Computed values

With r2SCAN+rVV10, we obtain for BiCu2Se3 (Cc) a volume of 23.5 Å³ per atom. Calculations on Cd4KSbP2 (R-3m) with r2SCAN+rVV10 yield a volume of 26.1 Å³ per atom. With r²SCAN, we obtain for Ga4PdRh3 (Pmmm) a volume of 13.8 Å³ per atom. With r2SCAN+rVV10, we obtain for CmPoCl (Pnma) a volume of 27.5 Å³ per atom. With r2SCAN+rVV10, we obtain for C12H13FO4 (P2_1) a volume of 9.0 Å³ per atom. Calculations on UTl2Br4F2 (C2/m) with r2SCAN+U yield a volume of 29.9 Å³ per atom. In experiments on Rh8Ca3B6 (Fmmm), the volume is 13.37 Å³/atom (diffraction). Calculations on Rh8Ca3B6 (Fmmm) with r²SCAN yield a volume of 13.4 Å³ per atom. With r²SCAN, we obtain for Pt6CoFe (P4/mmm) a volume of 14.6 Å³ per atom.